compound & space group & case & measured & method & result \\
\hline
SiO2 & P6/mcc & - & SiO2 (P42/mnm): optical gap = 8.75 eV (single crystal, 290 K, optical absorption threshold) & DFT-HSE06 & calculated smallest direct band-gap energy E$_g$,dir 7.31 eV \\
Be$_4$AuCu$_3$ & R3, #146 & - & - & DFT-r2SCAN & modulus of rigidity 33 GPa; Young's modulus E 94 GPa \\
Li2HgSnTe4 & I-42m & temperature: 300 & - & derived from AMSET without the carriers' screening of phonons (r2SCAN's bands fitted to HSE06's, with spin-orbit coupling), and from the phonons' Boltzmann equation (r2SCAN+rVV10) & peak n-type ZT at 600 K with the lattice thermal conductivity scaled from 300 K 0.73 \\
TmCuO2 & R-3m & - & - & r2SCAN+U & modulus of rigidity 40 GPa; Young's modulus E 109 GPa \\
GaZn$_2$Y & Cmcm, #63 & - & - & DFT-r2SCAN & modulus of rigidity 45 GPa; Young's modulus E 114 GPa \\
WTiO$_5$ & I4, #79 & - & - & r2SCAN+U & volume 13.0 Å^3/atom \\
BiSb$_3$ & P2/m, #10 & - & - & HSE06, intrinsic part, bands filled at 300 K & σ$_{SH}$ (HSE06) 565 ħ/e S/cm; SHC for spin along the spin-current direction (HSE06) 265 ħ/e S/cm \\
ordered KCdW$_{0.75}$Mo$_{0.25}$Te$_2$Cl$_3$ & R3, #146 & - & - & r2SCAN+rVV10 & density 5.10 g/cm3; formation energy with respect to competing phases 64 meV per atom; atomization energy per atom 3.48 eV atom⁻¹ \\
CuPtO2 & Pmna & transition: Néel & - & r2SCAN+U fit to orders, Monte Carlo & antiferromagnetic ordering temperature T_N by total-energy mapping 62 K \\
YGe$_2$Si$_6$O & R-3m, #166 & temperature: 300 & - & Boltzmann equation in PET-MAD, on a structure that the potential relaxed and DFT didn't & directionally averaged lattice contribution to the thermal conductivity at 300 K (MLFF + BTE) 20.04 W/(m·K); κ$_{ph}$ at 300 K along the most thermally conductive direction, from the BTE using a machine learning potential (MLP) 26.64 W/(m·K); LTC in the most thermally resistive direction at 300 K from the phonon Boltzmann equation with MLIP force constants 6.83 W/(m·K); max/min LTC anisotropy at 300 K (MLIP-BTE) 3.90; κ$_L$,avg (300 K, isotopically pure, BTE, MLIP) 21.90 W/(m·K); mean relative phonon linewidth at 300 K (BTE, machine-learning potential) 0.64 % \\
AlGe$_3$O$_8$ & Cmmm, #65 & (010) surface plane & - & r2SCAN+rVV10 & WF 8.46 eV \\
Rh$_2$Te & Fm-3m, #225 & - & - & DFT-PBEsol & volume 17.8 Å^3/atom \\
In$_3$AsP$_2$ & Imm2, #44 & - & - & DFT-HSE06 & calculated bandgap energy 0.98 eV \\
Pd$_2$MnSc & P4/mmm, #123 & (111) surface plane & - & DFT-r2SCAN & specific surface energy 1.34 J m-2 \\
AlGePN4 & I212121 & - & - & evGW0 from r2SCAN & smallest direct gap from eigenvalue self-consistent GW0 5.37 eV \\
indium selenide bromide & P2$_1$/c, #14 & - & - & the Wannier-Mott model (on r2SCAN's masses and permittivity) & exciton binding energy E$_b$ (Wannier–Mott model) 0.097 eV; exciton Bohr radius (Wannier-Mott model) 13.6 Å \\
Sn$_2$CuIr$_2$Zr$_2$Li & R3m, #160 & - & - & r2SCAN+rVV10 & volume 16.7 Å^3/atom \\
TcW$_2$Ti & F-43m, #216 & spin-orbit: if heavy & - & the bands' velocities (r2SCAN, with PBEsol's spin-orbit correction) & Drude plasma frequency from r2SCAN, SOC-corrected where applicable 5.92 eV \\
ordered In$_{0.875}$Ga$_{0.125}$P & F-43m, #216 & - & - & AMSET without the carriers' screening of phonons (r2SCAN's bands fitted to HSE06's, with spin-orbit coupling) & p-type carrier mobility at 300 K computed with AMSET 145 cm²/Vs; maximum p-type power factor at 300 K from AMSET 21.0 μW/(cm K²); S (AMSET, p = 10¹⁹ cm⁻³, T = 300 K) 301 uV/K; maximum p-type thermoelectric figure of merit at 300 K (assumed κ$_L$) 0.36; hole drift mobility along the second-best axis at T = 300 K from AMSET 145 cm²/Vs; Fröhlich scattering rate for holes in the pristine material at 300 K 18.7 per ps \\
Cu2Zn3Ga & P-3m1 & - & - & DFT-r2SCAN & charge-current spin polarization P$_j$ (majority spin positive) 0.00 %; minimum plasma frequency over all directions 7.72 eV; largest principal plasma frequency 7.86 eV; ρ$_{0λ}$ 10.7 10⁻¹⁶ Ω m²; resistivity–mean free path product along the most favorable axis 10.4 10⁻¹⁶ Ω m²; worst-axis ρλ product 10.8 10⁻¹⁶ Ω m² \\
tellurium dioxide & Pca2$_1$, #29 & - & TeO2 (P41212): volume = 14.70 Å³/atom (diffraction) & r2SCAN+D4 & volume 14.9 Å^3/atom \\
ScHf2ZrC3N & R3m & - & - & DFT-r2SCAN & density 9.06 g/cm3; formation energy with respect to competing phases 66 meV per atom; atomization energy per atom 7.53 eV atom⁻¹; DOS at E$_F$ 0.12 per eV per atom \\
TiO(NO3)2 & Cmc21 & - & - & r2SCAN+rVV10 & E$_{form}$ -1.13 eV atom⁻¹ \\
CdHg$_2$ & Pnnm, #58 & (120) surface plane & - & DFT-r2SCAN & specific surface energy 0.39 J m-2 \\